{"compound": "GeSi2N4", "space_group": "P21/m", "system": "+1% biaxial strain in the (010) plane", "method": "HSE06@PBE", "calculated energy band gap [eV]": 5.06}
{"compound": "PdAs6H12O4", "space_group": "C2/m", "method": "r2SCAN+rVV10", "theoretical density [g/cm³]": 3.280, "mean nearest-neighbour (NN) spacing [Å]": 1.442, "lattice parameter b [Å]": 7.682, "unit cell dimension c [Å]": 6.171, "mean radius of the first coordination shell around the arsenic site [Å]": 1.908}
{"compound": "In₃BN₄", "space_group": "P3m1", "method": "DFT (LDA)", "remark": "doubtful: the gap is so narrow that the bands may be inverted", "average electron effective mass [m0]": 0.06}
{"compound": "PdCoGaAl", "space_group": "P4mm", "system": "at p = 6 GPa", "method": "DFT-PBEsol", "(V − V0)/V0 [%]": -3.048}
{"compound": "Sr₂HfRuO₆", "space_group": "P4/mmm", "method": "SevenNet-0 (machine-learned potential)", "cell volume per atom [Å³/atom]": 13.5}
{"compound": "TiSnF8", "system": "sheet", "method": "HSEsol", "calculated lowest direct bandgap [eV]": 6.062}
{"compound": "PdAg₂Cu₃Sn₂", "space_group": "Pm", "system": "uniaxial ε_[100] = -2.4%, ε⊥ = 0", "method": "DFT-PBE", "remark": "doubtful", "strain energy per atom [meV atom⁻¹]": 4.113}
{"compound": "ordered Si₀.₅Ge₂.₅N₄", "space_group": "Pm", "method": "SevenNet-l3i5 (machine-learned potential)", "cell volume per atom [Å³/atom]": 12.3}
{"compound": "Pb₃ZnSe₄", "space_group": "P3m1", "method": "DFT-PBE", "remark": "doubtful: it includes the strain energy of another functional's geometry", "E_form [eV/atom]": -0.44}
{"compound": "Ga₃As₂Sb", "space_group": "P3m1", "method": "DFT-PBEsol", "remark": "doubtful", "theoretical density [g/cm³]": 5.403}
{"compound": "Zr₄Ni₃P₈", "space_group": "P4̄m2", "method": "SevenNet-l3i5 (machine-learned potential)", "E_form [eV/atom]": -0.98}
{"compound": "Ga₄Al₂N₅P", "space_group": "P3m1", "system": "-1.2% (0001) biaxial strain", "method": "DFT-PBE", "cell volume per atom [Å³/atom]": 12.4}
{"compound": "ordered InTe₀.₅Se₀.₂₅S₀.₂₅", "space_group": "P3m1", "method": "HSE06@PBE", "calculated energy band gap [eV]": 0.22}
{"compound": "CoNi₃W₈", "space_group": "Pm3̄m", "method": "DFT-PBEsol", "cell volume per atom [Å³/atom]": 15.6}
{"compound": "ordered Sr₀.₅Ba₀.₅RuO₃", "space_group": "I4̄2m", "method": "DFT-PBE", "magnetic moment [μB/atom]": 0.37}
{"compound": "LiScF4", "space_group": "R-3m", "method": "DFT-r2SCAN", "remark": "doubtful", "direction-averaged hole mass mh (harmonic mean) [m0]": 2.592}
{"compound": "Al2GeSiO7", "space_group": "Cm", "method": "DFT-PBEsol", "remark": "doubtful", "direction-averaged hole mass mh (harmonic mean) [m0]": 1.868}
{"compound": "ordered Ta₁.₅Nb₀.₅O₅", "space_group": "Pm", "system": "+4.5% (100) biaxial strain", "method": "PET-OMAD-S (machine-learned potential)", "strain energy per atom [meV atom⁻¹]": 71.46, "mean in-plane stress σ∥ (positive = tensile) [GPa]": 17.29}
{"compound": "ordered Hf₀.₅Zr₀.₅C", "space_group": "P4/mmm", "system": "using the HfTiC₂ cell parameters", "method": "r2SCAN+rVV10", "density of states within about 0.2 eV of the Fermi energy [states/eV per atom]": 0.119}
{"compound": "CoW₂Ge₃Si₃", "space_group": "I4mm", "method": "DFT-r2SCAN", "E_form [eV/atom]": 0.03}
{"compound": "Sc4AlN5", "space_group": "I4/mmm", "method": "DFT-PBE", "elastic modulus C44 [GPa]": 172.0, "Poisson's ratio (Voigt–Reuss–Hill average)": 0.192, "polycrystalline P-wave velocity [km/s]": 9.882, "vt (polycrystal) [km/s]": 6.101, "ΘD (elastic) [K]": 901.4}
{"compound": "RuPtNi2Ge4", "space_group": "Pm", "system": "+2.4% biaxial strain in the (001) plane, other dimensions held", "method": "DFT-PBEsol", "density of states within about 0.2 eV of the Fermi energy [states/eV per atom]": 0.326, "strain energy per atom [meV atom⁻¹]": 19.09, "mean in-plane stress σ∥ (positive = tensile) [GPa]": 8.307}
{"compound": "Rb₄Au₇Sn₂", "space_group": "R3̄m", "measured": "volume = 29.88 Å³/atom (diffraction)", "method": "PET-OMAD-S (machine-learned potential)", "cell volume per atom [Å³/atom]": 29.7}
{"compound": "ordered CaZr₀.₅Ti₀.₅O₃", "space_group": "Fm3̄m", "method": "DFT-PBE", "cell volume per atom [Å³/atom]": 12.9}